First-principles data

Compound, Space group, Theory, Remark, Result, measured
hexagonal TaV2N3, "P-6m2, hexagonal", r²SCAN, doubtful, density of states within about 0.2 eV of the Fermi energy 0.089 states/eV per atom, -
cubic Sc3In, "Pm-3m, cubic", LAK, -, V/N 24 Å³/atom, Sc3In (P63/mmc): volume 23.13 Å³/atom (diffraction)